Benchmark for orthorhombic Sc2W3O12

### Formation energy
| source | value | notes |
|---|---|---|
| r2SCAN+rVV10 | -2.785 eV/atom | calculated |
| r2SCANh | -2.784 eV/atom | calculated |
| r2SCAN | -2.795 eV/atom | calculated |
| HSE06 | -2.668 eV/atom | calculated |
| experiment | -4657 kJ/mol, or -2.839 eV/atom | formation enthalpy |

### Density
| source | value | notes |
|---|---|---|
| r2SCAN | 4.43 g/cm³ | calculated |
| HSE06 | 4.37 g/cm³ | calculated |
| r2SCAN+rVV10 | 4.56 g/cm³ | calculated |
| r2SCANh | 4.45 g/cm³ | calculated |
| experiment | 4440 kg/m³, or 4.44 g/cm³ | - |
| experiment | 4.49 g/cm³ | - |

### Volume
| source | value | notes |
|---|---|---|
| r2SCANh | 18.29 Å³/atom | calculated |
| r2SCAN | 18.38 Å³/atom | calculated |
| r2SCAN+rVV10 | 17.85 Å³/atom | calculated |
| HSE06 | 18.63 Å³/atom | calculated |
| experiment | 18.19 Å³/atom | 11 K, diffraction |
| experiment | 17.89 Å³/atom | diffraction |
| experiment | 18.16 Å³/atom | 300 K, diffraction |